With DFT-PBE, we obtain for PbHg6S7 (R3m) a volume of 28 A^3/atom.
With MACE-MPA-0 (machine-learned potential), we obtain for AgTiCo6C2 (P4/mmm) a volume of 11 A^3/atom.
With PBE+U, we obtain for Eu4Fe3C6 (R-3m) a max. atomic spin moment ms of 6.870 μ_B.
Calculations on AlGaO3 (R3c) with PBE0@PBE yield a computed direct band gap of 6.113 eV. Experimentally, AlGaO3 (alloy, R-3c) has a band gap of 6.45 eV (film, XPS energy-loss onset).
Calculations on Ca2TiSnO6 (Pmm2) with rigid-ion Morse (force field) (remark: doubtful: the cell is unstable against strain in DFT) yield a Voigt–Reuss–Hill shear modulus of 99.32 GPa, a polycrystalline Young's modulus (Hill) of 248.6 GPa, a ν_VRH of 0.251, a polycrystalline longitudinal sound velocity of 8.003 km/s, a transverse sound velocity vt of the polycrystalline aggregate of 4.612 km/s and an elastic Debye temperature θD of 662.5 K.
Calculations on InSbPAs (Pmm2) (at the lattice parameters of InGaPAs) with DFT-PBEsol yield a DOS within ~0.2 eV of EF of 0.491 states/eV per atom.
Calculations on Cu2TaNbO6 (R3) (at the lattice parameters of Na2TaNbO6) with DFT-HSE06 yield a computed Eg of 2.4 eV.
With DFT-PBE, we obtain for B2AlP2As (P3m1) (remark: without LO-TO splitting) a maximum zone-center phonon frequency (no LO-TO splitting) of 739 cm-1.
Calculations on WTiCN (P-3m1) (-1.5% isotropic strain within the (0001) plane) with DFT-PBEsol yield an ε⊥ (normal to the (0001) plane) of 1.034 %.
Calculations on Fe2Cu2InAl (P-6m2) with DFT-PBE yield a density of states at the Fermi level of 0.995 states/eV per atom, a degree of spin polarisation around EF of -64.57 % and a max. atomic spin moment ms of 2.404 μ_B.
Calculations on SrInMnO4 (I4mm) with DFT-PBEsol (remark: not the ground state) yield a volume of 12 A^3/atom.
With DFT-PBEsol, we obtain for ScAlN2 (P-3m1) (-0.75% isotropic strain within the (0001) plane) an E(ε) − E(0) of 2.072 meV/atom and an average of the two in-plane principal stresses (tension taken as positive) of -4.364 GPa.
Calculations on Sb4S3Te3 (C2/m) (ε_biax = +2% in the (001) plane, all other strains zero) with MACE-MPA-0+D3(BJ) (machine-learned potential) yield an E(ε) − E(0) of 4.048 meV/atom and an average of the two in-plane principal stresses (tension taken as positive) of 1.040 GPa.
With DFT-PBEsol, we obtain for Hf2Pt2S7Se (Cm) a harmonic average of the effective mass of holes over crystal directions of 0.501 m0.
Calculations on Ga3BSb4 (P3m1) with DFT-PBEsol yield a density of 5.727 g/cc, a mean nearest-neighbour distance of 2.499 Å, a unit-cell edge length a of 4.141 Å, a cell parameter along the c axis of 13.81 Å and an average of the 4 shortest interatomic distances from the B site of 2.437 Å.
Calculations on Sr2Zr2Sb3Cl3 (Amm2) (at the lattice parameters of Sr2Zr2As3Cl3) with DFT-PBE yield a DOS within ~0.2 eV of EF of 0.268 states/eV per atom.
With DFT-PBEsol, we obtain for an isolated sheet of Au2AlGaSe2Te2 (at the lattice parameters of In2AlGaSe2Te2) a mean nearest-neighbour distance of 2.497 Å, a vertical distance between the top and bottom atoms of 5.300 Å and an average of the 4 shortest interatomic distances from the Au site of 2.589 Å.
Calculations on Al8P7As (Cm) with MACE-MPA-0+D3(BJ) (machine-learned potential) yield a volume of 20 A^3/atom.
Calculations on Ga2AlPAs2 (P3m1) (-0.5% biaxial strain in the (0001) plane) with DFT-PBE (remark: without LO-TO splitting) yield a maximum zone-center phonon frequency (no LO-TO splitting) of 415 cm-1.
With PET-MAD-S 1.6 (machine-learned potential), we obtain for MnNi2Ge2 (Cmcm) (remark: doubtful) a volume of 14 A^3/atom.
Calculations on SrAu2As2 (P4/nmm) with PET-OMat-S (machine-learned potential) yield a volume of 23 A^3/atom.
Calculations on SiTa (I-4m2) with PET-OMat-S (machine-learned potential) yield a volume of 17 A^3/atom.
With DFT-PBEsol, we obtain for Ag2TaNbO6 (P4/m) an effective mass of electrons of 0.38 m0.
With DFT-PBEsol, we obtain for MgCdZn8O10 (P3m1) (+2% [1-100] uniaxial strain) a unit-cell edge length a of 3.308 Å, a cell parameter along the c axis of 26.37 Å, a density of 5.529 g/cc, a mean nearest-neighbour distance of 1.985 Å, a shortest O–neighbor distance in the first coordination shell of 1.953 Å and a longest O–X distance (X = first-shell neighbor) of 2.218 Å.